DFT results

* Sr2LaTaO6 (C2/m): PBEsol theoretical band gap 3.60 eV
* InGaO3 (Cmc2_1), under uniaxial strain of +1.5% in the [100] direction, other dimensions fixed: r2SCAN+D3(BJ) theoretical band gap 2.16 eV; vs measured: unstrained InGaO3 (β-Ga2O3 type, C2/m): band gap 3.3 eV (approximate)
* ordered Sn0.4375Si0.5625 (R3m): SG4 theoretical band gap 0.00 eV
* RbSi2N2I3 (Pmmn), on the lattice of RbC2N2I3: r2SCAN theoretical band gap 0.00 eV
* Sc2RuIr (P4/mmm), on the lattice of Sc2RuNi: OFR2 theoretical band gap 0.00 eV
* ordered NiTe0.25S0.75 (Pm), under uniaxial strain of +1.5% in the [100] direction, other dimensions fixed: HSE06 theoretical band gap 0.00 eV
* beta-Al2TiO5 (Cmcm): vdW-DF-C09 theoretical band gap 3.08 eV
* α-AgGaO2 (R-3m), under +3% shear between [11-20] and [0001]: HSE06 theoretical band gap 2.02 eV; vs measured: unstrained AgGaO2 (R-3m): optical gap 2.4 eV (powder, optical onset)